Calculated properties

r2SCAN+D4 predicts that spinel ZnMn2O4 has a formation energy per atom of -2.0 eV per atom. In experiments on it, the formation enthalpy is -1337 kJ/mol (hetaerolite, 298.15 K). BLYP predicts that millerite (NiS) has a formation energy per atom of -0.3 eV per atom. In experiments on it, the formation enthalpy is -82 kJ/mol, or -0.425 eV/atom (millerite, 298.15 K). PBEsol predicts that EuCdGeSe4 [Ama2] has a formation energy per atom of -0.9 eV per atom. rVV10 predicts that half-Heusler HfPdSn [F-43m] has a formation energy per atom of -0.6 eV per atom. AM05 gives TiN a formation energy per atom of -1.8 eV per atom. Measurements on it find a formation enthalpy of -338.1 kJ/mol (298 K). revTPSS predicts that Na6Si3OS8 [P21/c] has a formation energy per atom of -1.3 eV per atom. B3LYP gives Cs2AgBiBr6 [Fm-3m] a formation energy per atom of -1.3 eV per atom. revPBE predicts that CoP [Pnma] has a formation energy per atom of -0.5 eV per atom. As measured, it has a formation enthalpy of -30 kcal/mol (orthorhombic, 298 K).